Calculated properties

[r2SCAN] ScBaP2O8 in P-3m1, antimony on the phosphorus site, 1 in 6: substitution energy = 5.7 eV
[PBEsol] Ag7AuCu in P312: formation energy = 0.0 eV/atom
[rev-vdW-DF2] Ca4YSe5 in I4/mmm, (110) surface, 11.6 Å film: work function = 2.7 eV
[SOGGA11] Cu3Ti4O12 in Im-3: density of states within about 0.4 eV of the Fermi level = 0.333 states/eV per atom
[r2SCAN] NbZr5HfN7 in R3m, neutral hafnium-on-zirconium antisite defect (site 4 of 5), 42-atom cell: density of states within about 0.4 eV of the Fermi level = 0.328 states/eV per atom
[HSE06] Sn2Ge5Se3Te4 in P1: calculated gap between filled and empty levels = 0.199 eV, calculated widest gap near the Fermi level = 0.208 eV
[HSE06] TiS2, bismuth on the titanium site in a sheet, 1 in 12: calculated widest gap near the Fermi level = 0.831 eV, calculated gap between filled and empty levels = 0.000 eV
[PBEsol] AgOF, film with its surfaces parallel to the (010) planes, about 10 Å thick (on the ordered crystal's own axes) (remark: doubtful: the cell's symmetry or starting geometry may have kept it from a lower structure): ionization energy = 5.7 eV
[PBEsol] Ag2Au5 in C2/c, (110) surface, 9.3 Å film: surface energy = 1.2 J/m2
[r²SCAN+D3(BJ)] triclinic NbS3, atomically thin sheet, 2 layers: cleavage energy = 0.4 J/m2
[WC] Hf2Cu2Sc2AsS7 in Pmc2_1, far pair (remark: doubtful: it includes the strain energy of another functional's geometry): interaction energy of the pair (negative for attraction) = -0.059 eV
[optPBE-vdW] rock-salt PuSb: volume = 31 Å³/atom; vs measured: volume = 30.39 Å³/atom (diffraction)
[PET-OMat-S+D3(BJ) (machine-learned potential)] K2CdSn in Cmcm, neutral Cd vacancy, 32-atom cell, from the pure elements: formation energy = 1.2 eV
[rev-vdW-DF2] Rh5InAl4 in P4/mmm, Tl substituting for Al (site 1 of 2), 1 in 16 (remark: doubtful: it includes the strain energy of another functional's geometry): substitution energy = 3.5 eV
[PBEsol] WAl3 in I4/mmm: calculated band gap = 0.0 eV
[r2SCAN] ZrCuNaTe3 in Pnma, bismuth on the tellurium site (next to 2 Na and 3 Zr), 1 in 24: calculated gap between filled and empty levels = 0.000 eV
[HSE06] InCu2LaO4 in P-3m1, (11-20) surface, 7.2 Å film: ionization energy = 4.8 eV
[PBEsol] Ag2Cu3 in I4/mmm (remark: without LO-TO splitting): highest zone-center phonon frequency = 234 cm-1
[HSE06] AlIn2Zr3 in P4/mmm, neutral hydrogen at an interstitial site, 24-atom cell: density of states within about 0.4 eV of the Fermi level = 0.473 states/eV per atom
[PET-MAD-S 1.6 (machine-learned potential)] Y4Po3Te in Pm-3m: highest zone-centre vibration of the computed cell = 146.9 cm⁻¹
[r2SCAN] BiIn2Ti5 in I4/mmm, cadmium on the indium site, 1 in 8: lattice constant a = 4.203 Å, lattice constant c = 16.97 Å, mean distance from the doped site to its 12 nearest neighbours = 2.988 Å, change in volume per atom = -0.158 %
[PBEsol] Al3PtCa2 in P6_3/mmc, neutral vacant aluminum site, 36-atom cell, from the pure elements: formation energy = 1.7 eV
[r²SCAN+SOC] VNi in Pnma, Ta substituting for V (10-fold site), 1 in 16 (remark: doubtful: it includes the strain energy of another functional's geometry): substitution energy = -0.1 eV
[HSE06] SnNiCuAg in Ama2, palladium on the copper site, 1 in 8: substitution energy = -1.0 eV